Computed values

crystal  symmetry  case  method  remark  result  measured
AgInGeSe4  I-4  +1.5% uniaxial strain along [001], other dimensions held  PBEsol  -  ΔE vs. the undeformed cell 0.839 meV per atom; uniaxial stress (+ tensile, − compressive) 0.698 GPa  -
AuIr2Mg6  P-3m1  -  SCAN+rVV10  -  average DOS within approximately ±0.2 eV of the Fermi level 0.379 states/eV per atom  -
WNb5  Cmmm  -  revTPSS  -  average DOS within approximately ±0.4 eV of the Fermi level 1.221 states/eV per atom  -
SnAgNiPd  I-4m2  -  HSE06  -  average DOS within approximately ±0.2 eV of the Fermi level 0.339 states/eV per atom; Fermi-surface average of v_F 10.52 10⁵ m/s  -
HgBaF4  P4/mmm  -  r²SCAN  -  computed band gap 2.8 eV  -
LiK2Sb  R3m  -  r²SCAN  doubtful: two programs disagree under PBEsol  c-axis lattice parameter 17.02 Å  -
CoPd3  I4/mmm  -  r²SCAN  -  density 11.05 g/cc; average nearest-neighbor distance 2.704 Å; length of lattice vector a 3.825 Å; c-axis lattice parameter 7.767 Å; ⟨d_NN⟩ (Pd site, 12-fold coordination) 2.718 Å  -
NaCl-type zinc(II) selenide  -  (001) plane strained biaxially by +3%, remaining dimensions unchanged  r²SCAN  -  lowest Γ-point phonon frequency excluding acoustic modes (imaginary reported as negative) -78.50 cm-1  -
γ-nickel(II) orthosilicate  -  (110) plane strained biaxially by -0.8%  rigid-ion Morse (force field)  without LO-TO splitting  ω_max(Γ) 903 cm-1  unstrained Ni2SiO4 (spinel, Fd-3m): highest zone-centre phonon 849 cm⁻¹ (Raman)
NaICl2  R-3m  -  LDA (VWN)  -  CBM effective mass 0.78 m_e  -
TlGaSrS4  P4/nbm  -  rMS-RPBEl  -  hole effective mass (harmonic mean over directions) 1.186 m_e  -
wurtzite beryllium sulphide  -  (11-20) plane strained biaxially by -0.75%  LDA  -  average volume per atom 14 Å3/atom  -
PbFr2Cl4  I4/mmm  -  HISS  -  Debye temperature from elastic constants 120.3 K  -
CoMgGe  P4/nmm  -  HSE06  -  lowest Γ-point phonon frequency excluding acoustic modes (imaginary reported as negative) 149.5 cm-1  -
PdRb2Cl3Br  Amm2  -  LDA  doubtful  hole effective mass (harmonic mean over directions) 2.881 m_e  -
Ta3C2Si  P63/mmc  -  r²SCAN  -  300 K lattice-scattering resistivity in the basal plane 58.68 μΩ·cm; c-axis resistivity due to electron-phonon scattering at 300 K 41.62 μΩ·cm; electron-phonon coupling constant λ 1.116; electron MFP at 300 K 2.316 nm  -